Calculations on Cu9Be4AuSi4B2S20 (I-4) with r2SCAN yield a volume of 16.2 Å³ per atom.

With r2SCAN, we obtain for La3BiThSbHO3 (Pmm2) a volume of 21.7 Å³ per atom.

With r2SCAN+rVV10, we obtain for CsKSb (Pnma) a volume of 42.1 Å³ per atom.

Calculations on Na2PbNiO4 (C2/m) with r2SCAN+U yield a volume of 11.8 Å³ per atom.

Calculations on NaCa2Y2AsS4 (C2/m) with r2SCAN+rVV10 yield a volume of 23.0 Å³ per atom.

With r2SCAN+rVV10, we obtain for TbCo3B2 (P6/mmm) a volume of 10.7 Å³ per atom. As measured, TbCo3B2 (P6/mmm) has a volume of 11.07 Å³/atom (diffraction).

Calculations on TaNb2N4 (P4/mmm) with r2SCAN yield a volume of 11.2 Å³ per atom.

Calculations on NaBi2 (Cmmm) with r2SCAN+rVV10 yield a volume of 29.1 Å³ per atom.

Calculations on Lu3BiMo2O12 (P2) with r2SCAN+U yield a volume of 12.3 Å³ per atom.

Calculations on Be2AlF7 (P312) with r2SCAN yield a volume of 11.6 Å³ per atom.

With r2SCAN+U, we obtain for MoO3 (Ima2) a volume of 13.8 Å³ per atom. Experimentally, MoO3 (Pnma) has a volume of 12.69 Å³/atom (diffraction).

With r2SCAN, we obtain for Sc2VC2 (P-3m1) a volume of 13.4 Å³ per atom.

With vdW-DF3-opt2, we obtain for CsCdInS3 (Cmcm) a volume of 27.2 Å³ per atom.

Calculations on KAuS (Cmcm) with r2SCAN+rVV10 yield a volume of 29.6 Å³ per atom. Measurements on it find a volume of 26.89 Å³/atom (diffraction).

Calculations on Bi2ZrTiO7 (P1) with r2SCANh yield a volume of 13.9 Å³ per atom.

With r2SCAN+rVV10, we obtain for NaBaCu2Sb2 (P-3m1) a volume of 25.7 Å³ per atom.

With r2SCAN, we obtain for ordered Na0.5Li0.5Au2 (F-43m) a volume of 19.6 Å³ per atom.

With r2SCAN, we obtain for Nb4C3N (I4/mmm) a volume of 11.1 Å³ per atom.

Calculations on Sb2TeS2 (Pnma) with r2SCAN+rVV10 yield a volume of 29.3 Å³ per atom.

With r2SCAN, we obtain for Co4Rh2O9 (P-3c1) a volume of 9.1 Å³ per atom.

Calculations on WO3 (R3c) with r2SCAN yield a volume of 13.5 Å³ per atom. Measurements on WO3 (P21/c) find a volume of 13.22 Å³/atom (diffraction).

With r2SCAN, we obtain for SnTa2O6 (Pnma) a volume of 13.8 Å³ per atom. Experiment gives SnTa2O6 (Cc) a volume of 12.85 Å³/atom (diffraction).

With r2SCAN, we obtain for Ca4ZnSi7 (P-6m2) a volume of 20.5 Å³ per atom.

Calculations on CuAlSiO4 (R3) with r2SCAN+U yield a volume of 12.0 Å³ per atom.

With r2SCAN, we obtain for CuTiO3 (P-1) a volume of 10.5 Å³ per atom.

Calculations on ordered Hg0.25Cd0.25Zn0.5S (I-42m) with r2SCAN+rVV10 yield a volume of 22.1 Å³ per atom.

With r2SCAN+U, we obtain for RbScTiV2O8 (Cm) a volume of 12.0 Å³ per atom.

With r2SCAN, we obtain for TiNb (Cmmm) a volume of 17.8 Å³ per atom.

Calculations on TlPO3 (P-42_1c) with r2SCAN yield a volume of 16.1 Å³ per atom.

Calculations on Li2PtH3 (Immm) with r2SCAN yield a volume of 9.2 Å³ per atom.

With r2SCAN, we obtain for Lu3ZrN4 (Pm-3m) a volume of 12.8 Å³ per atom.

With r2SCAN+rVV10, we obtain for CaGe(BF4)Cl3 (R-3) a volume of 20.6 Å³ per atom.